First-principles data

## fluorite-type SrCl2 (Fm-3m)
r2SCAN meta-GGA results
rigidity modulus μ of the isotropic aggregate: 14.8 GPa
isotropic Young's modulus: 39.2 GPa
Poisson's ratio of a randomly oriented polycrystal: 0.327
C12: 19.5 GPa
C13: 19.5 GPa
C44: 9.6 GPa
measured: shear modulus = 14.34 GPa (fluorite, 300 K, Hill average of single-crystal constants, pulse ultrasonic elastic constants), Poisson's ratio = 0.328 (fluorite, 300 K, Hill average from single-crystal constants, resonance), C12 = 17.3 GPa (195 K, ultrasonic pulse echo), C44 = 9.72 GPa